According to BEEF-vdW, GdGe2Zn2 (I4/mmm, #139) (on the lattice of GdCu2Ge2) has a magnetic moment of 1.38 μ_B/atom.
According to HSE06, CrSe4Zn2 (P-42m, #111) has a magnetic moment of 0.29 μ_B/atom.
According to PBEsol, HFeOSe (Pm) (-1% biaxial strain in the (010) plane) has a magnetic moment of 0.02 μ_B/atom.
According to PBEsol, LuNiPt2 (P4/mmm, #123) has a magnetic moment of 0.10 μ_B/atom.
At the BLYP+SOC level, F6NiSb (R-3, #148) shows a magnetic moment of 0.15 μ_B/atom.
According to PBEsol, Cu3NiPt2 (Pmmm, #47) has a magnetic moment of 0.16 μ_B/atom.
At the TASK level, CoSe2Zn (P-4m2, #115) shows a magnetic moment of 0.00 μ_B/atom.
At the SCAN+rVV10 level, Bi3O9Ru2Sc (C2/m, #12) (at 20 GPa) shows a magnetic moment of 0.15 μ_B/atom.
According to MS2, HfO8Ta2V (C222, #21) (at 12 GPa) has a magnetic moment of 0.22 μ_B/atom.
According to MS1, Fe5Pb (P4/mmm, #123) has a magnetic moment of 2.24 μ_B/atom.
At the PBEsol level, InSmTe2 (R-3m, #166) shows a magnetic moment of 1.39 μ_B/atom.
Experiment gives MnSe2 (P-3m1) a saturation moment per atom of 1.3 μB (monolayer, film, approximate, MBE-grown on GaSe-seeded GaAs). At the MGGAC level, MnSe2 (P-3m1) (spins up-up-down) shows a magnetic moment of 0.34 μ_B/atom.
At the HSE06 level, MnPdS2 (R-3m, #166) shows a magnetic moment of 0.75 μ_B/atom.
At the r2SCAN level, CuMoFe2Pt4 (P4/mmm) (+0.75% biaxial strain in the (001) plane) shows a magnetic moment of 0.93 μ_B/atom.
According to PBEsol, Al4Gd2PtSi2 (I4/mmm, #139) has a magnetic moment of 1.55 μ_B/atom.
According to HSE06, Co3Cu5 (P4/mmm, #123) has a magnetic moment of 0.75 μ_B/atom.
According to LDA, CrPt5P (P4/mmm) (spins alternating (001) planes) has a magnetic moment of 0.00 μ_B/atom.
According to SCAN+rVV10, O2V (Pbcn, #60) has a magnetic moment of 0.33 μ_B/atom.
According to WC, AlFeLa2O6 (P4/mmm, #123) has a magnetic moment of 0.42 μ_B/atom.
At the r2SCAN level, Sr3LaRuZnO8 (Amm2) (+1.6% biaxial strain in the (100) plane, other dimensions held) shows a magnetic moment of 0.21 μ_B/atom.
According to r2SCAN, Fe2MnTa3 (P4/mmm, #123) (remark: doubtful) has a magnetic moment of 0.32 μ_B/atom.
At the r2SCAN-L level, MnPrSi (P4/nmm, #129) (remark: 4f moments left out) shows a magnetic moment of 0.57 μ_B/atom.
At the LDA level, C14H16Cu2N8S4 (P-1, #2) (at 1 GPa) shows a magnetic moment of 0.05 μ_B/atom.
According to HSE12, Ni12AlAgCu2 (P-1) has a magnetic moment of 0.69 μ_B/atom.
At the optB86b-vdW level, Bi3IrMn (Cmmm, #65) shows a magnetic moment of 0.75 μ_B/atom.
At the rSCAN level, CoMoW (P3m1, #156) shows a magnetic moment of 0.52 μ_B/atom.
Measurements on Co (P63/mmc) find a saturation moment per atom of 1.72 μB (bulk). At the r2SCAN-L level, hcp Co shows a magnetic moment of 1.64 μ_B/atom.
At the LDA level, F6MgMn (Fm-3m, #225) (spins 90° spiral) shows a magnetic moment of 0.00 μ_B/atom.
At the LDA level, Co3AuAl4 (P3m1) shows a magnetic moment of 0.40 μ_B/atom.
In experiments on CoGeMnRh (F-43m), the saturation moment per atom is 1.225 μB (LiMgPdSn-type (Y-type) cubic Heusler, 5 K, vibrating sample magnetometry up to 50 kOe). According to LDA, CoGeMnRh (F-43m, #216) has a magnetic moment of 1.24 μ_B/atom.
According to r2SCAN, Ni5LiP (P4/mmm) (+3% uniaxial strain along [110]) has a magnetic moment of 0.17 μ_B/atom.
According to TPSS, RuTi2O6 (P312) has a magnetic moment of 0.22 μ_B/atom.